orthorhombic Ru5Ir in Amm2, on the lattice of Fe5Ir by DFT-PBEsol (remark: doubtful) => N(E) within ~0.2 eV of E_F 0.520 states/eV per atom
cubic Hf3Pb in Pm-3m by BLYP => N(E) within ~0.2 eV of E_F 1.013 states/eV per atom, mean Fermi velocity ⟨v_F⟩ 2.908 10⁵ m/s
orthorhombic TaPt2Pd in Pmmn by MN12-L => N(E) within ~0.2 eV of E_F 0.404 states/eV per atom
gamma′-TaCo3, +3% uniaxial strain along [111] by DFT-PBEsol => N(E) within ~0.2 eV of E_F 1.043 states/eV per atom, mean Fermi velocity ⟨v_F⟩ 2.433 10⁵ m/s, energy relative to the unstrained structure 14.15 meV/atom, uniaxial stress (tension positive) 12.93 GPa
trigonal Sc2C in P-3m1, -2.25% biaxial strain in the (0001) plane, other dimensions held by r2SCAN+rVV10 => N(E) within ~0.2 eV of E_F 0.693 states/eV per atom, mean Fermi velocity ⟨v_F⟩ 2.272 10⁵ m/s, energy relative to the unstrained structure 15.45 meV/atom, mean in-plane stress (negative in compression) -6.414 GPa
FeB-type TiSi in Pnma by WC => N(E) within ~0.2 eV of E_F 0.311 states/eV per atom
B2 CoFe in Pm-3m, +1.6% uniaxial strain along [001], other dimensions held by PBEsol+SOC => N(E) within ~0.2 eV of E_F 0.815 states/eV per atom, maximum site-projected spin moment 2.732 Bohr magnetons, magnitude of the largest atomic orbital magnetic moment 0.068 Bohr magnetons [observed: unstrained CoFe (Pm-3m): ordered moment 2.9 μB (for Fe)]
tetragonal Fe2CoPtNi2 in P4mm by DFT (LDA) => N(E) within ~0.2 eV of E_F 1.077 states/eV per atom, spin polarization around the Fermi energy -43.39 %, Voigt–Reuss–Hill shear modulus 104.0 GPa, VRH-averaged elastic modulus E 273.5 GPa, elastic stiffness constant C11 438.2 GPa, elastic stiffness constant C12 119.8 GPa
rhombohedral Fe3S4 in R-3m by rVV10+SOC (remark: doubtful) => N(E) within ~0.2 eV of E_F 1.268 states/eV per atom, maximum site-projected spin moment 2.704 Bohr magnetons, magnitude of the largest atomic orbital magnetic moment 0.086 Bohr magnetons [observed: Fe3S4 (Fd-3m): ordered moment 3 μB (for Fe, 10 K, neutron powder diffraction)]
HfPtNi4 in F-43m by DFT (r2SCAN) => N(E) within ~0.2 eV of E_F 0.906 states/eV per atom
tetragonal Ca2CdPt4Ge3 in P-4m2 by MS-B86bl => N(E) within ~0.2 eV of E_F 0.500 states/eV per atom
monoclinic Y4SSe5 in C2/m, on the lattice of Sc4SSe5 by DFT-PBEsol => N(E) within ~0.2 eV of E_F 0.192 states/eV per atom
RuPtCuAl6 in P4mm by HSE12s => N(E) within ~0.2 eV of E_F 0.297 states/eV per atom
cubic Sc2Ru6B in Fm-3m by DFT-PBEsol => N(E) within ~0.2 eV of E_F 1.344 states/eV per atom
Ti6CrSb2 in Amm2, -1% uniaxial strain along [001] by OFR2 => N(E) within ~0.2 eV of E_F 1.009 states/eV per atom
LaNiSb in P63/mmc, +2.4% biaxial strain in the (10-10) plane by DFT-PBEsol => N(E) within ~0.2 eV of E_F 0.541 states/eV per atom, energy relative to the unstrained structure 7.756 meV/atom, mean in-plane stress (negative in compression) 2.241 GPa